Computed values

At the r²SCAN level, ScAl$_6$GaP$_8$ in P3m1, trigonal (remark: doubtful: the cell is unstable against strain in DFT) shows an elastic stiffness c11 of 150.5 GPa, an elastic stiffness c12 of 57.47 GPa, an elastic stiffness c13 of 46.02 GPa, an elastic stiffness c33 of 175.9 GPa and an elastic stiffness c44 of -0.85 GPa.
At the LDA level, Hf$_4$ZrS$_{10}$ in P-3m1, trigonal shows a calculated lowest direct band-gap energy E$_{dir}$ of 1.348 eV.
According to r2SCAN+rVV10, ScNi$_2$ in Fd-3m, cubic (-2% uniaxial strain along [001]) has a volume of 13 Å³/atom. In experiments on unstrained ScNi2 (Fd-3m), the volume is 13.72 Å³/atom (diffraction).
At the rMGGAC level, CsNa$_2$Sb in R-3m, rhombohedral shows an electron effective mass of 0.25 mₑ.
At the HSE level, Y$_2$MoO$_6$ in Ccce, orthorhombic shows a calculated band-gap energy of 3.6 eV.
According to MACE-MPA-0 (machine-learned potential), Tl$_2$Te$_5$ in C2/m, monoclinic has a volume of 36 Å³/atom.
According to SCAN+rVV10, Nb$_3$W$_4$Mo in I4/mmm, tetragonal (I4/mmm order with 42% unlike pairs) has an electronic DOS in a window of about ±0.4 eV centered on the Fermi energy of 0.503 states/eV per atom.
According to vdW-DF2, ZrNb$_2$N in P4/nmm, tetragonal has an electronic DOS in a window of about ±0.2 eV centered on the Fermi energy of 0.794 states/eV per atom.
At the vdW-DF level, NaZn$_2$AlSe$_4$ in I-42m, tetragonal shows a formation energy per atom of -1.0 eV per atom.
At the PBE0 level, Sc$_2$S$_2$Se in Immm, orthorhombic shows a calculated lowest direct band-gap energy E$_{dir}$ of 3.301 eV.
According to r²SCAN, Cu$_4$Zn$_5$ in I4/mmm, tetragonal (-1% biaxial strain in the (001) plane) has an electronic DOS in a window of about ±0.2 eV centered on the Fermi energy of 0.206 states/eV per atom and a half-trace of the in-plane stress tensor (compression negative) of -0.426 GPa.
At the GGA-PBEsol level, Mg$_2$ScPd$_3$ in P4/mmm, tetragonal (remark: without LO-TO splitting) shows a highest phonon wavenumber at q = 0 (without LO–TO splitting) of 305 cm^-1.
According to AM05, Co$_3$IrGe$_4$ in C2/m, monoclinic has an electronic DOS in a window of about ±0.2 eV centered on the Fermi energy of 0.550 states/eV per atom.
According to PBEsol+D3, C$_{26}$H$_{12}$Se$_8$ in P-1, triclinic (on the lattice of C26H12S8) has an electron effective mass of 3.21 mₑ.
At the HSE06+D3(BJ) level, C$_{12}$H$_{12}$Cl$_4$N$_2$Pd in P-1, triclinic (remark: doubtful) shows a directional harmonic mean hole mass ⟨1/m$_h$*⟩⁻¹ of 1.997 mₑ.
According to r²SCAN, LiAu$_2$F$_4$ in Fd-3m, cubic has a theoretical density of 8.023 g cm⁻³, a nearest-neighbor distance averaged over all atoms of 2.014 Å, a unit cell dimension a of 9.243 Å and a mean Au-site bond distance (CN = 6) of 2.393 Å.
At the HSE level, CaSnI$_4$ in C2/m, monoclinic shows a calculated band-gap energy of 2.8 eV.
According to HSE06@PBE, cubic potassium hexachlorostannate has a calculated lowest direct band-gap energy E$_{dir}$ of 3.780 eV.
At the MACE-MPA-0+D3(BJ) (machine-learned potential) level, YBO2Se in Cmc21 shows a volume of 19 Å³/atom.
According to PBE0, tetragonal CHN has a calculated band-gap energy of 9.3 eV.
According to TASK, Ba2LaRuO6 in R-3 (-1.6% uniaxial strain along [1-100]) has a net spin moment of 0.3 Bohr magnetons per atom.
According to GAM, La$_4$SbS$_7$ in P-4m2, tetragonal (remark: doubtful: it includes the strain energy of another functional's geometry) has a formation energy per atom of -1.4 eV per atom.
According to PET-OMat-S (machine-learned potential), RhCo6 in C2/m (+1% biaxial strain in the (001) plane) has a volume of 12 Å³/atom.
According to r2SCAN+D3(BJ)-ATM, C$_4$H$_6$Cl$_{10}$Ge$_4$ in P-1, triclinic (+1% uniaxial strain along [010], other dimensions held) has a calculated lowest direct band-gap energy E$_{dir}$ of 4.450 eV.